Relaxed structures from a DFT study of Bi on C's site in Si2CN4 (Aea2)

They can include metastable forms and reference structures, such as a clean host or a free molecule. Learned potentials proposed many of the starting structures, and made any amorphous part.

A periodic cell (BiC11N48Si24, charge +1, net moment 2 μB), relaxed in HSE06 with forces of up to 0.10 eV/Å left:
84
Lattice="10.9346 0 0 5.4673 -6.963 -7.2743 5.4673 6.963 -7.2743" pbc="T T T"
C 16.406 -0.015 -14.323
Bi 10.895 0.048 -12.748
N 13.246 1.07 -12.067
N 19.399 -1.141 -11.97
C 13.727 -0.045 -11.946
C 19.029 0.01 -11.902
N 14.027 -1.189 -11.833
N 18.824 1.184 -11.833
Si 7.678 -4.152 -9.707
Si 13.16 -4.154 -9.702
Si 10.419 -2.834 -9.698
Si 15.878 -2.821 -9.725
Si 11.444 2.815 -9.697
Si 16.912 2.823 -9.716
Si 8.705 4.141 -9.697
Si 14.179 4.129 -9.715
N 16.265 -1.188 -9.528
C 16.384 0.005 -9.531
N 16.498 1.199 -9.502
N 10.794 -1.202 -9.427
C 10.936 -0.011 -9.422
N 11.079 1.18 -9.43
N 11.636 -3.804 -8.96
N 17.108 -3.748 -8.964
N 8.904 -3.194 -8.967
N 14.366 -3.165 -8.956
N 7.494 3.157 -8.955
N 12.959 3.175 -8.963
N 10.226 3.778 -8.958
N 15.693 3.779 -8.959
Si 11.463 -4.163 -7.285
Si 5.952 -4.055 -7.298
Si 8.727 -2.835 -7.295
Si 14.17 -2.783 -7.288
Si 7.682 2.777 -7.286
Si 13.142 2.824 -7.29
Si 10.405 4.135 -7.284
Si 15.905 4.081 -7.285
N 16.115 -5.571 -7.052
C 8.211 -0.029 -7.06
C 13.651 0.021 -7.059
N 11.099 -5.79 -7.009
N 8.32 -1.222 -7.032
N 13.724 -1.176 -7.044
N 8.104 1.164 -7.039
N 13.573 1.216 -7.025
N 5.736 5.597 -6.994
N 10.778 5.761 -7.023
N 7.49 -3.795 -6.554
N 12.977 -3.786 -6.533
N 10.234 -3.201 -6.54
N 15.704 -3.054 -6.524
N 6.152 3.065 -6.525
N 11.628 3.168 -6.536
N 8.887 3.768 -6.533
N 14.364 3.802 -6.548
Si 7.631 -4.164 -4.887
Si 13.098 -4.107 -4.856
Si 10.358 -2.825 -4.868
Si 11.5 2.775 -4.867
Si 8.776 4.086 -4.858
Si 14.21 4.134 -4.872
Si 4.918 -2.788 -4.832
Si 6.005 2.791 -4.835
N 10.586 -1.177 -4.605
C 10.912 -0.023 -4.634
N 11.232 1.131 -4.617
N 5.313 -1.188 -4.489
C 5.466 0.001 -4.519
N 5.619 1.189 -4.485
N 6.118 -3.827 -4.122
N 11.606 -3.73 -4.105
N 8.872 -3.289 -4.103
N 3.411 -3.201 -4.099
N 7.512 3.207 -4.101
N 12.997 3.202 -4.108
N 10.262 3.703 -4.107
N 4.802 3.82 -4.122
N 2.861 -1.195 -2.197
N 8.331 -1.204 -2.236
C 2.702 -0.008 -2.203
C 8.212 -0.01 -2.248
N 2.548 1.182 -2.164
N 8.081 1.181 -2.223

A periodic cell (BiC11N48Si24, charge -1), relaxed in HSE06 with forces of up to 0.23 eV/Å left:
84
Lattice="10.9346 0 0 5.4673 -6.963 -7.2743 5.4673 6.963 -7.2743" pbc="T T T"
C 16.407 -0.007 -14.326
N 19.299 -1.252 -11.902
C 19.133 -0.067 -11.883
C 13.674 0.07 -11.899
N 13.521 1.256 -11.938
N 13.867 -1.112 -11.795
N 18.927 1.113 -11.795
Si 13.147 -4.164 -9.703
Si 7.69 -4.084 -9.674
Si 10.441 -2.835 -9.725
Si 15.865 -2.804 -9.677
Si 11.431 2.821 -9.723
Si 16.934 2.815 -9.673
Si 14.174 4.086 -9.672
Si 8.727 4.162 -9.7
N 10.862 -1.205 -9.562
C 10.939 -0.008 -9.582
N 11.016 1.189 -9.551
N 16.084 -1.15 -9.403
C 16.396 0.006 -9.425
N 16.707 1.163 -9.393
N 11.644 -3.796 -8.932
N 17.128 -3.693 -8.93
N 14.378 -3.256 -8.925
N 8.931 -3.13 -8.944
N 12.942 3.118 -8.942
N 7.489 3.263 -8.924
N 15.674 3.711 -8.927
N 10.226 3.78 -8.932
Si 11.476 -4.162 -7.257
Si 14.171 -2.848 -7.263
Si 8.798 -2.737 -7.271
Si 13.076 2.735 -7.266
Si 7.691 2.852 -7.262
Si 10.394 4.149 -7.258
Si 5.993 -4.018 -7.21
Si 15.872 4.03 -7.205
N 13.517 -1.298 -7.108
N 8.572 -1.081 -7.063
C 13.448 -0.103 -7.098
C 8.428 0.104 -7.104
N 8.327 1.296 -7.102
N 11.011 -5.773 -7.029
N 13.34 1.086 -7.042
N 10.868 5.759 -7.031
N 5.613 -5.524 -6.702
N 5.321 5.537 -6.699
N 13.011 -3.896 -6.509
N 7.53 -3.571 -6.504
N 10.291 -3.161 -6.505
N 15.715 -2.931 -6.529
N 6.149 2.94 -6.527
N 11.575 3.143 -6.505
N 14.331 3.592 -6.505
N 8.858 3.893 -6.51
Si 7.652 -4.076 -4.879
Si 14.216 4.081 -4.874
Si 13.141 -4.224 -4.825
Si 4.897 -2.769 -4.833
Si 10.421 -2.826 -4.82
Si 6.038 2.764 -4.834
Si 11.444 2.825 -4.817
Si 8.725 4.227 -4.827
N 10.817 -1.194 -4.554
C 10.932 0.001 -4.575
C 5.474 -0.003 -4.461
N 11.045 1.196 -4.529
N 5.121 -1.146 -4.421
N 5.827 1.139 -4.421
N 11.625 -3.816 -4.082
N 6.16 -3.691 -4.093
N 3.406 -3.226 -4.086
N 8.9 -3.167 -4.081
N 7.527 3.228 -4.087
N 12.966 3.17 -4.082
N 4.772 3.679 -4.094
N 10.243 3.824 -4.086
N 8.257 -1.246 -2.152
N 2.956 -1.138 -2.223
C 8.109 -0.056 -2.231
C 2.827 0.055 -2.23
N 8.005 1.14 -2.235
N 2.65 1.241 -2.16
Bi 10.933 0.011 -0.8

A periodic cell (BiC11N48Si24, charge -2, net moment 1 μB), relaxed in HSE06 with forces of up to 0.16 eV/Å left:
84
Lattice="10.9346 0 0 5.4673 -6.963 -7.2743 5.4673 6.963 -7.2743" pbc="T T T"
C 16.408 -0.041 -14.348
Bi 10.844 0.133 -13.036
N 19.166 -1.263 -11.845
N 14.059 -1.156 -11.758
C 18.958 -0.08 -11.838
N 18.757 1.1 -11.77
C 13.779 0.023 -11.674
N 13.546 1.185 -11.513
Si 14.13 4.023 -9.792
Si 13.125 -4.22 -9.741
Si 7.702 -4.142 -9.67
Si 15.867 -2.894 -9.684
Si 10.432 -2.835 -9.746
Si 11.412 2.799 -9.737
Si 16.87 2.777 -9.698
Si 8.68 4.133 -9.712
N 10.969 -1.237 -9.57
C 10.972 -0.035 -9.543
N 10.979 1.163 -9.477
N 16.209 -1.254 -9.404
C 16.407 -0.068 -9.449
N 16.623 1.11 -9.44
N 11.609 -3.853 -8.978
N 14.342 -3.271 -8.961
N 8.905 -3.09 -8.978
N 12.906 3.126 -8.954
N 7.449 3.2 -8.957
N 15.609 3.672 -8.987
N 17.112 -3.817 -8.923
N 10.186 3.746 -8.95
N 9.031 -0.835 -7.359
Si 15.838 4.287 -7.351
N 16.243 5.865 -7.398
Si 11.434 -4.187 -7.295
Si 14.162 -2.892 -7.292
Si 8.843 -2.535 -7.324
Si 13.116 2.775 -7.29
Si 7.612 2.911 -7.267
Si 10.393 4.111 -7.281
Si 6.205 -3.876 -7.189
C 8.495 0.222 -7.171
N 13.679 -1.27 -7.095
C 13.583 -0.072 -7.098
N 13.478 1.124 -7.055
N 10.883 5.723 -7.08
N 11.011 -5.808 -7.022
N 7.99 1.288 -6.95
N 10.266 -3.175 -6.559
N 6.097 3.215 -6.553
N 12.964 -3.891 -6.535
N 15.668 -3.169 -6.54
N 7.488 -2.979 -6.464
N 11.584 3.103 -6.524
N 14.317 3.749 -6.544
N 8.865 3.857 -6.521
N 6.728 -5.26 -6.386
Si 7.518 -4.263 -5.086
Si 10.323 -2.906 -4.855
Si 4.877 -2.823 -4.856
Si 5.978 2.825 -4.905
Si 14.151 4.081 -4.879
Si 13.073 -4.211 -4.843
Si 11.45 2.732 -4.843
Si 8.742 4.179 -4.826
N 10.703 -1.265 -4.571
N 5.108 -1.155 -4.612
C 10.901 -0.087 -4.604
C 5.393 0.009 -4.643
N 11.102 1.099 -4.595
N 5.661 1.179 -4.624
N 8.826 -3.313 -4.172
N 11.569 -3.838 -4.106
N 6.107 -3.738 -4.098
N 3.361 -3.238 -4.108
N 12.962 3.106 -4.092
N 7.483 3.208 -4.122
N 4.741 3.75 -4.13
N 10.238 3.691 -4.083
N 8.249 -1.284 -2.335
C 8.144 -0.094 -2.316
N 8.01 1.105 -2.273
N 2.9 -1.18 -2.226
C 2.784 0.013 -2.208
N 2.713 1.211 -2.171

A periodic cell (BiC11N48Si24, charge -3), relaxed in HSE06:
84
Lattice="10.9346 0 0 5.4673 -6.963 -7.2743 5.4673 6.963 -7.2743" pbc="T T T"
C 16.415 -0.05 -14.339
C 19.551 0.058 -12.198
N 13.969 -1.171 -11.798
N 19.36 -1.164 -11.803
C 13.731 0.01 -11.773
N 18.923 1.102 -11.738
N 13.554 1.187 -11.656
Si 10.439 -2.849 -9.763
Si 14.151 4.025 -9.765
Si 13.126 -4.201 -9.739
Si 7.694 -4.1 -9.697
Si 15.858 -2.86 -9.694
Si 11.41 2.803 -9.721
Si 16.888 2.787 -9.693
Si 8.679 4.152 -9.695
N 10.962 -1.239 -9.627
C 10.975 -0.039 -9.582
N 11.015 1.159 -9.485
N 16.137 -1.212 -9.436
C 16.378 -0.034 -9.442
N 16.597 1.139 -9.37
N 11.629 -3.828 -8.958
N 14.35 -3.273 -8.954
N 8.933 -3.136 -8.963
N 15.644 3.713 -8.957
N 17.114 -3.754 -8.922
N 12.913 3.125 -8.944
N 7.457 3.214 -8.939
N 10.186 3.746 -8.933
Si 11.471 -4.188 -7.278
Si 14.136 -2.862 -7.289
Si 8.872 -2.629 -7.31
N 8.996 -0.935 -7.32
Si 13.106 2.78 -7.273
Si 7.627 2.858 -7.269
Si 10.38 4.105 -7.265
Si 15.865 4.176 -7.253
Si 6.128 -3.879 -7.187
N 13.572 -1.263 -7.152
C 8.536 0.16 -7.172
N 11.04 -5.819 -7.066
C 13.522 -0.064 -7.112
N 13.453 1.129 -7.03
N 8.124 1.266 -6.981
N 10.856 5.717 -7.038
Bi 15.51 -6.507 -6.799
N 5.525 5.621 -6.826
N 6.091 3.01 -6.563
N 12.982 -3.883 -6.522
N 7.528 -3.169 -6.479
N 10.287 -3.214 -6.522
N 15.661 -3.021 -6.541
N 11.572 3.103 -6.517
N 14.312 3.719 -6.539
N 8.851 3.839 -6.517
N 6.348 -5.276 -6.293
Si 7.412 -4.316 -5.084
Si 5.997 2.78 -4.883
Si 14.211 4.219 -4.881
Si 13.127 -4.288 -4.813
Si 10.326 -2.921 -4.818
Si 4.842 -2.793 -4.831
Si 11.481 2.761 -4.827
Si 8.734 4.166 -4.835
N 10.7 -1.25 -4.574
C 10.924 -0.073 -4.59
C 5.442 -0.006 -4.551
N 11.149 1.112 -4.56
N 5.088 -1.148 -4.516
N 5.794 1.135 -4.521
N 11.588 -3.848 -4.097
N 6.084 -3.702 -4.072
N 8.812 -3.303 -4.142
N 3.335 -3.168 -4.092
N 7.494 3.214 -4.116
N 12.98 3.19 -4.101
N 4.752 3.655 -4.111
N 10.234 3.704 -4.088
C 8.137 -0.086 -2.313
N 7.985 1.109 -2.338
N 8.283 -1.272 -2.236
C 2.751 0.03 -2.176
N 2.614 1.222 -2.179
N 2.914 -1.159 -2.145

A periodic cell (BiC11N48Si24, net moment 1 μB), relaxed in HSE06 with forces of up to 0.12 eV/Å left:
84
Lattice="10.9346 0 0 5.4673 -6.963 -7.2743 5.4673 6.963 -7.2743" pbc="T T T"
C 16.406 -0.006 -14.318
N 19.296 -1.245 -11.894
C 19.134 -0.059 -11.88
C 13.672 0.061 -11.894
N 13.52 1.248 -11.925
N 13.848 -1.123 -11.807
N 18.946 1.124 -11.807
Si 13.141 -4.163 -9.702
Si 7.694 -4.088 -9.677
Si 10.439 -2.826 -9.718
Si 15.86 -2.799 -9.684
Si 11.433 2.815 -9.718
Si 16.941 2.808 -9.681
Si 14.171 4.089 -9.675
Si 8.732 4.162 -9.7
C 10.939 -0.006 -9.556
N 10.86 -1.202 -9.534
N 11.018 1.19 -9.528
N 16.105 -1.156 -9.387
C 16.398 0.006 -9.412
N 16.691 1.167 -9.377
N 11.639 -3.796 -8.936
N 17.122 -3.702 -8.933
N 14.378 -3.258 -8.926
N 8.925 -3.128 -8.942
N 12.946 3.12 -8.942
N 7.49 3.266 -8.926
N 15.68 3.716 -8.931
N 10.231 3.784 -8.936
Si 11.469 -4.165 -7.26
Si 14.161 -2.853 -7.267
Si 8.804 -2.736 -7.269
Si 13.07 2.736 -7.266
Si 7.702 2.857 -7.267
Si 10.402 4.154 -7.261
Si 6.028 -3.982 -7.225
Si 15.839 3.997 -7.222
N 13.586 -1.282 -7.076
C 13.503 -0.088 -7.074
C 8.372 0.09 -7.079
N 8.261 1.281 -7.077
N 11.003 -5.772 -7.02
N 8.513 -1.097 -7.032
N 13.39 1.103 -7.021
N 10.874 5.76 -7.025
N 5.71 -5.568 -6.73
N 5.222 5.583 -6.727
N 13.003 -3.89 -6.511
N 7.543 -3.606 -6.505
N 10.292 -3.155 -6.505
N 15.701 -3.027 -6.523
N 6.164 3.036 -6.522
N 11.576 3.14 -6.505
N 14.321 3.624 -6.504
N 8.867 3.886 -6.512
Si 7.662 -4.085 -4.862
Si 14.207 4.088 -4.857
Si 13.137 -4.215 -4.826
Si 4.898 -2.784 -4.829
Si 10.421 -2.821 -4.821
Si 6.037 2.783 -4.831
Si 11.446 2.819 -4.819
Si 8.731 4.217 -4.828
C 10.932 0.001 -4.573
N 5.144 -1.151 -4.489
N 10.821 -1.194 -4.54
C 5.472 -0.001 -4.524
N 5.801 1.149 -4.488
N 11.043 1.196 -4.519
N 11.622 -3.815 -4.085
N 6.159 -3.706 -4.095
N 3.407 -3.224 -4.084
N 8.898 -3.163 -4.08
N 7.528 3.225 -4.086
N 12.97 3.164 -4.082
N 4.774 3.699 -4.095
N 10.246 3.821 -4.088
N 2.95 -1.138 -2.218
C 8.105 -0.055 -2.221
C 2.828 0.055 -2.218
N 8.006 1.14 -2.227
N 8.284 -1.241 -2.124
N 2.625 1.237 -2.127
Bi 10.933 0.004 -0.929

A periodic cell (BiC11N48Si24, charge +1, net moment 2 μB), relaxed in DD-RSH-CAM with forces of up to 0.11 eV/Å left:
84
Lattice="10.9346 0 0 5.4673 -6.963 -7.2743 5.4673 6.963 -7.2743" pbc="T T T"
C 16.4 -0.011 -14.353
Bi 10.911 0.039 -12.78
N 13.292 1.104 -12.077
N 19.399 -1.156 -12.011
C 13.716 -0.025 -11.968
N 13.968 -1.176 -11.878
C 19.052 -0.007 -11.94
N 18.861 1.163 -11.882
Si 7.67 -4.152 -9.69
Si 13.155 -4.158 -9.688
Si 10.416 -2.836 -9.694
Si 15.867 -2.816 -9.707
Si 11.444 2.818 -9.693
Si 16.923 2.813 -9.7
Si 8.706 4.145 -9.686
Si 14.186 4.133 -9.694
N 10.75 -1.187 -9.479
N 16.199 -1.174 -9.529
C 10.932 -0.009 -9.464
C 16.387 0.001 -9.531
N 11.115 1.169 -9.477
N 16.572 1.177 -9.508
N 11.645 -3.774 -8.94
N 17.119 -3.707 -8.945
N 8.917 -3.223 -8.949
N 14.371 -3.197 -8.935
N 7.488 3.188 -8.934
N 12.944 3.204 -8.947
N 15.681 3.726 -8.94
N 10.216 3.755 -8.939
Si 11.465 -4.164 -7.274
Si 5.963 -4.017 -7.282
Si 8.744 -2.825 -7.288
Si 14.168 -2.791 -7.276
Si 7.685 2.781 -7.276
Si 13.12 2.813 -7.284
Si 15.896 4.033 -7.271
Si 10.396 4.142 -7.274
N 8.412 -1.193 -7.079
N 13.739 -1.18 -7.075
C 8.251 -0.014 -7.096
C 13.608 0.003 -7.093
N 8.098 1.166 -7.075
N 13.467 1.184 -7.074
N 10.736 5.777 -7.054
N 11.129 -5.8 -7.048
N 16.178 -5.556 -7.039
N 5.673 5.572 -6.991
N 12.97 -3.777 -6.515
N 7.488 -3.734 -6.525
N 10.232 -3.225 -6.516
N 15.689 -3.066 -6.501
N 6.166 3.066 -6.501
N 11.626 3.199 -6.515
N 14.367 3.735 -6.523
N 8.89 3.758 -6.515
Si 7.646 -4.135 -4.871
Si 10.379 -2.824 -4.852
Si 11.479 2.788 -4.853
Si 14.2 4.109 -4.862
Si 13.105 -4.121 -4.847
Si 4.911 -2.786 -4.817
Si 6.01 2.781 -4.819
Si 8.761 4.098 -4.848
C 10.919 -0.017 -4.651
N 10.648 -1.178 -4.629
N 11.188 1.144 -4.636
N 5.269 -1.178 -4.495
C 5.463 -0.004 -4.524
N 5.658 1.17 -4.495
N 6.132 -3.801 -4.108
N 11.618 -3.742 -4.088
N 8.886 -3.262 -4.084
N 3.416 -3.223 -4.079
N 7.506 3.218 -4.08
N 12.975 3.203 -4.087
N 10.245 3.718 -4.089
N 4.786 3.787 -4.107
N 2.898 -1.18 -2.216
N 8.404 -1.189 -2.206
C 2.693 -0.007 -2.212
C 8.222 -0.009 -2.236
N 2.49 1.169 -2.168
N 8.035 1.168 -2.228

A periodic cell (BiC11N48Si24, charge -1), relaxed in DD-RSH-CAM:
84
Lattice="10.9346 0 0 5.4673 -6.963 -7.2743 5.4673 6.963 -7.2743" pbc="T T T"
C 16.403 -0.002 -14.343
N 19.306 -1.228 -11.909
N 13.885 -1.123 -11.851
C 19.131 -0.052 -11.91
C 13.674 0.052 -11.916
N 18.915 1.122 -11.851
N 13.502 1.229 -11.921
Si 13.15 -4.153 -9.686
Si 7.688 -4.094 -9.669
Si 10.433 -2.827 -9.704
Si 15.874 -2.81 -9.672
Si 11.438 2.824 -9.704
Si 16.929 2.813 -9.671
Si 14.181 4.094 -9.668
Si 8.721 4.153 -9.685
C 10.936 -0.002 -9.56
N 10.796 -1.185 -9.538
C 16.401 0.002 -9.464
N 11.076 1.182 -9.534
N 16.117 -1.154 -9.446
N 16.683 1.158 -9.44
N 11.657 -3.761 -8.915
N 17.137 -3.685 -8.914
N 14.39 -3.254 -8.91
N 8.938 -3.173 -8.919
N 12.932 3.169 -8.919
N 7.48 3.256 -8.909
N 15.667 3.69 -8.913
N 10.214 3.758 -8.915
Si 8.796 -2.759 -7.255
Si 14.188 -2.829 -7.251
Si 7.678 2.83 -7.251
Si 13.075 2.76 -7.255
Si 11.488 -4.152 -7.248
Si 6.005 -4.019 -7.2
Si 15.863 4.024 -7.199
Si 10.383 4.147 -7.249
N 11.092 -5.784 -7.05
N 13.622 -1.249 -7.111
N 8.572 -1.103 -7.085
C 13.484 -0.07 -7.114
C 8.386 0.069 -7.115
N 13.312 1.105 -7.08
N 8.232 1.247 -7.109
N 10.778 5.78 -7.052
N 5.645 -5.528 -6.728
N 5.288 5.534 -6.727
N 13.004 -3.835 -6.492
N 7.531 -3.574 -6.478
N 10.281 -3.193 -6.486
N 15.717 -2.963 -6.507
N 6.15 2.968 -6.507
N 11.589 3.187 -6.486
N 14.337 3.581 -6.479
N 8.866 3.832 -6.492
Si 7.653 -4.098 -4.861
Si 14.216 4.099 -4.859
Si 13.147 -4.202 -4.819
Si 4.911 -2.775 -4.819
Si 10.416 -2.828 -4.812
Si 6.024 2.775 -4.819
Si 11.454 2.827 -4.811
Si 8.722 4.202 -4.82
N 10.766 -1.181 -4.585
C 10.934 0 -4.608
N 11.101 1.181 -4.577
C 5.469 0 -4.48
N 5.158 -1.147 -4.446
N 5.781 1.147 -4.443
N 11.641 -3.782 -4.067
N 6.167 -3.694 -4.072
N 3.424 -3.234 -4.065
N 8.907 -3.201 -4.065
N 7.511 3.234 -4.065
N 12.962 3.202 -4.065
N 4.767 3.692 -4.072
N 10.229 3.784 -4.068
N 8.311 -1.218 -2.198
N 2.956 -1.144 -2.223
C 2.809 0.04 -2.247
C 8.125 -0.04 -2.247
N 7.986 1.145 -2.227
N 2.615 1.216 -2.203
Bi 10.937 0.003 -0.806

A periodic cell (BiC11N48Si24, charge -2, net moment 1 μB), relaxed in DD-RSH-CAM:
84
Lattice="10.9346 0 0 5.4673 -6.963 -7.2743 5.4673 6.963 -7.2743" pbc="T T T"
C 16.402 -0.03 -14.37
Bi 10.788 0.149 -13.064
N 19.182 -1.248 -11.866
C 18.952 -0.076 -11.861
N 14.021 -1.174 -11.796
N 18.733 1.095 -11.809
C 13.778 0.006 -11.732
N 13.581 1.168 -11.594
Si 14.143 4.037 -9.777
Si 13.134 -4.213 -9.723
Si 7.691 -4.145 -9.665
Si 15.866 -2.877 -9.682
Si 10.431 -2.838 -9.736
Si 11.421 2.804 -9.728
Si 16.873 2.784 -9.693
Si 8.681 4.131 -9.702
N 10.901 -1.222 -9.581
C 10.967 -0.03 -9.552
N 16.184 -1.229 -9.452
C 16.402 -0.054 -9.484
N 16.635 1.112 -9.471
N 11.036 1.158 -9.484
N 11.629 -3.818 -8.961
N 8.919 -3.137 -8.961
N 15.609 3.651 -8.963
N 17.121 -3.769 -8.907
N 14.355 -3.27 -8.943
N 7.444 3.215 -8.943
N 12.902 3.165 -8.941
N 10.18 3.727 -8.937
N 8.98 -0.879 -7.359
Si 11.453 -4.174 -7.286
Si 14.172 -2.865 -7.281
Si 8.851 -2.572 -7.315
Si 13.11 2.791 -7.284
Si 7.618 2.888 -7.264
Si 10.383 4.117 -7.275
Si 15.851 4.24 -7.323
N 16.289 5.795 -7.336
Si 6.198 -3.858 -7.176
C 8.483 0.19 -7.198
N 11.072 -5.809 -7.06
N 13.717 -1.236 -7.113
C 13.58 -0.051 -7.116
N 13.43 1.131 -7.081
N 10.805 5.749 -7.092
N 8.017 1.268 -7.012
N 12.968 -3.849 -6.518
N 10.267 -3.196 -6.54
N 15.674 -3.139 -6.523
N 7.512 -3.025 -6.451
N 6.109 3.168 -6.536
N 11.595 3.15 -6.507
N 14.328 3.721 -6.522
N 8.87 3.82 -6.507
N 6.668 -5.244 -6.375
Si 7.515 -4.273 -5.087
Si 5.98 2.804 -4.887
Si 14.158 4.085 -4.867
Si 13.073 -4.202 -4.835
Si 10.32 -2.894 -4.843
Si 4.882 -2.823 -4.839
Si 11.451 2.744 -4.837
Si 8.734 4.158 -4.822
N 5.121 -1.16 -4.582
N 10.675 -1.238 -4.608
C 10.9 -0.072 -4.638
C 5.401 -0.002 -4.619
N 11.129 1.101 -4.635
N 5.665 1.16 -4.607
N 11.581 -3.801 -4.09
N 6.115 -3.741 -4.089
N 3.375 -3.258 -4.09
N 8.833 -3.315 -4.15
N 12.954 3.135 -4.078
N 7.479 3.202 -4.103
N 4.742 3.732 -4.115
N 10.227 3.678 -4.07
N 8.304 -1.257 -2.326
C 8.166 -0.079 -2.304
N 8.004 1.11 -2.26
N 2.921 -1.179 -2.236
C 2.755 0.002 -2.221
N 2.627 1.187 -2.194

A periodic cell (BiC11N48Si24, net moment 1 μB), relaxed in DD-RSH-CAM:
84
Lattice="10.9346 0 0 5.4673 -6.963 -7.2743 5.4673 6.963 -7.2743" pbc="T T T"
C 16.403 -0.002 -14.336
N 19.313 -1.223 -11.916
N 13.871 -1.128 -11.857
C 13.672 0.047 -11.917
C 19.132 -0.047 -11.91
N 18.929 1.128 -11.858
N 13.494 1.224 -11.932
Si 13.143 -4.155 -9.687
Si 7.693 -4.093 -9.668
Si 10.435 -2.822 -9.702
Si 15.866 -2.802 -9.674
Si 11.436 2.818 -9.701
Si 16.937 2.807 -9.673
Si 14.175 4.094 -9.667
Si 8.728 4.155 -9.686
N 10.803 -1.186 -9.529
C 10.937 -0.002 -9.55
N 11.07 1.182 -9.525
N 16.118 -1.154 -9.429
C 16.4 0.003 -9.449
N 16.682 1.16 -9.423
N 11.652 -3.767 -8.917
N 17.132 -3.687 -8.909
N 14.388 -3.261 -8.91
N 8.935 -3.165 -8.919
N 12.936 3.162 -8.919
N 7.481 3.264 -8.91
N 15.672 3.694 -8.908
N 10.218 3.762 -8.917
Si 8.803 -2.754 -7.255
Si 14.174 -2.836 -7.257
Si 7.692 2.837 -7.256
Si 13.069 2.755 -7.254
Si 11.477 -4.155 -7.249
Si 6.033 -3.974 -7.209
Si 15.835 3.982 -7.207
Si 10.393 4.151 -7.25
N 13.668 -1.243 -7.092
N 8.535 -1.109 -7.062
C 13.521 -0.063 -7.095
C 8.35 0.064 -7.098
N 13.351 1.112 -7.058
N 8.187 1.241 -7.095
N 11.074 -5.782 -7.043
N 10.798 5.777 -7.045
N 5.727 -5.565 -6.738
N 5.206 5.572 -6.737
N 12.995 -3.835 -6.493
N 7.541 -3.604 -6.48
N 10.28 -3.184 -6.485
N 15.7 -3.046 -6.501
N 6.167 3.05 -6.501
N 11.59 3.179 -6.484
N 14.327 3.612 -6.48
N 8.875 3.833 -6.493
Si 13.142 -4.196 -4.818
Si 7.664 -4.099 -4.844
Si 4.91 -2.786 -4.814
Si 10.419 -2.823 -4.811
Si 6.026 2.786 -4.815
Si 11.45 2.823 -4.81
Si 14.206 4.101 -4.842
Si 8.727 4.197 -4.82
N 10.772 -1.181 -4.567
C 10.934 0 -4.598
N 11.094 1.182 -4.558
N 5.168 -1.15 -4.509
C 5.469 0 -4.537
N 5.771 1.15 -4.506
N 11.637 -3.784 -4.065
N 6.169 -3.703 -4.074
N 3.422 -3.229 -4.065
N 8.908 -3.196 -4.061
N 7.513 3.23 -4.066
N 12.961 3.196 -4.062
N 4.767 3.7 -4.074
N 10.231 3.787 -4.066
N 8.328 -1.219 -2.169
N 2.969 -1.137 -2.231
C 2.817 0.044 -2.24
C 8.118 -0.044 -2.241
N 7.976 1.139 -2.235
N 2.596 1.217 -2.172
Bi 10.935 0.002 -0.915

A periodic cell (BiC11N48Si24, charge -3), relaxed in HSE06 with forces of up to 0.10 eV/Å left:
84
Lattice="10.9346 0 0 5.4673 -6.963 -7.2743 5.4673 6.963 -7.2743" pbc="T T T"
C 16.42 -0.042 -14.341
Bi 20.958 0.434 -14.089
C 19.539 0.054 -12.202
N 13.947 -1.189 -11.774
N 19.327 -1.162 -11.793
C 13.738 -0.005 -11.779
N 18.939 1.113 -11.737
N 13.591 1.18 -11.686
Si 10.432 -2.843 -9.753
Si 14.156 4.033 -9.77
Si 13.124 -4.195 -9.736
Si 7.691 -4.105 -9.692
Si 15.862 -2.864 -9.696
Si 11.418 2.811 -9.716
Si 16.889 2.786 -9.697
Si 8.682 4.155 -9.701
N 10.93 -1.23 -9.58
C 10.972 -0.031 -9.558
N 11.04 1.164 -9.478
N 16.172 -1.222 -9.438
C 16.39 -0.039 -9.449
N 16.587 1.138 -9.383
N 11.63 -3.819 -8.957
N 14.35 -3.262 -8.955
N 8.927 -3.138 -8.961
N 15.646 3.712 -8.96
N 17.103 -3.778 -8.925
N 12.916 3.146 -8.942
N 7.457 3.217 -8.944
N 10.186 3.748 -8.935
Si 11.482 -4.177 -7.276
Si 14.146 -2.85 -7.287
Si 8.863 -2.653 -7.305
N 8.931 -0.961 -7.274
Si 13.104 2.796 -7.274
Si 7.628 2.864 -7.274
Si 10.374 4.113 -7.268
Si 15.866 4.172 -7.255
Si 6.118 -3.914 -7.191
C 8.516 0.154 -7.166
N 11.088 -5.815 -7.067
N 13.606 -1.246 -7.142
C 13.53 -0.05 -7.114
N 13.435 1.142 -7.044
N 8.154 1.282 -7.012
N 10.818 5.731 -7.038
N 5.529 5.614 -6.825
N 6.093 3.005 -6.565
N 12.992 -3.868 -6.52
N 7.53 -3.227 -6.486
N 10.291 -3.212 -6.525
N 15.671 -3.025 -6.541
N 11.572 3.122 -6.516
N 14.313 3.727 -6.535
N 8.848 3.843 -6.519
N 6.312 -5.307 -6.285
Si 7.409 -4.345 -5.09
Si 5.985 2.791 -4.883
Si 14.203 4.225 -4.875
Si 13.134 -4.281 -4.814
Si 10.329 -2.922 -4.821
Si 4.859 -2.797 -4.829
Si 11.479 2.765 -4.83
Si 8.728 4.154 -4.836
N 10.712 -1.251 -4.579
C 10.926 -0.073 -4.602
N 11.142 1.115 -4.584
N 5.158 -1.164 -4.506
C 5.443 -0.003 -4.546
N 5.727 1.157 -4.517
N 11.593 -3.848 -4.1
N 6.092 -3.721 -4.072
N 8.814 -3.296 -4.145
N 3.343 -3.16 -4.097
N 7.49 3.198 -4.119
N 12.977 3.184 -4.097
N 4.756 3.689 -4.109
N 10.229 3.703 -4.089
C 8.14 -0.078 -2.312
N 7.971 1.115 -2.327
N 8.304 -1.261 -2.245
N 2.913 -1.159 -2.157
C 2.751 0.029 -2.178
N 2.615 1.221 -2.169
